Simulation summary

GaCuPtCo in No. 216 was studied in r2SCAN meta-GGA, where its volume equals 13.1 Å³ per atom. Within r2SCAN meta-GGA, ScNbZn6 in P4/mmm is found to have a volume of 15.6 Å³ per atom. Within r2SCAN meta-GGA, BaScReO6 in P312 is found to have a volume of 15.4 Å³ per atom. Within r2SCAN+rVV10, SmTbBr3 in C2/m is found to have a volume of 30.1 Å³ per atom. In experiments on C6H14N2O2Si (P-1), the volume is 10.12 Å³/atom (194 K, diffraction). C6H14N2O2Si in P-1 was studied in r2SCAN+rVV10, where its volume equals 9.3 Å³ per atom. Within r2SCAN meta-GGA, In₂Pd₂La in No. 139 is found to have a volume of 22.8 Å³ per atom. Y2Ta2GeSi in P4mm was studied in r2SCAN meta-GGA, where its volume equals 20.9 Å³ per atom. Within r2SCAN+rVV10, K2Pa2Te5 in Cmce is found to have a volume of 33.9 Å³ per atom. Within r2SCAN meta-GGA, Ti3Ni7As4 in C2/m is found to have a volume of 12.9 Å³ per atom. In₃Ag₂Mg₃ in No. 155 was studied in r2SCAN meta-GGA, where its volume equals 21.2 Å³ per atom. Pt₃Fe₅ in No. 12 was studied in r2SCAN meta-GGA, where its volume equals 13.6 Å³ per atom. Within r2SCAN meta-GGA, CoNiGa2 in Fm-3m is found to have a volume of 11.9 Å³ per atom.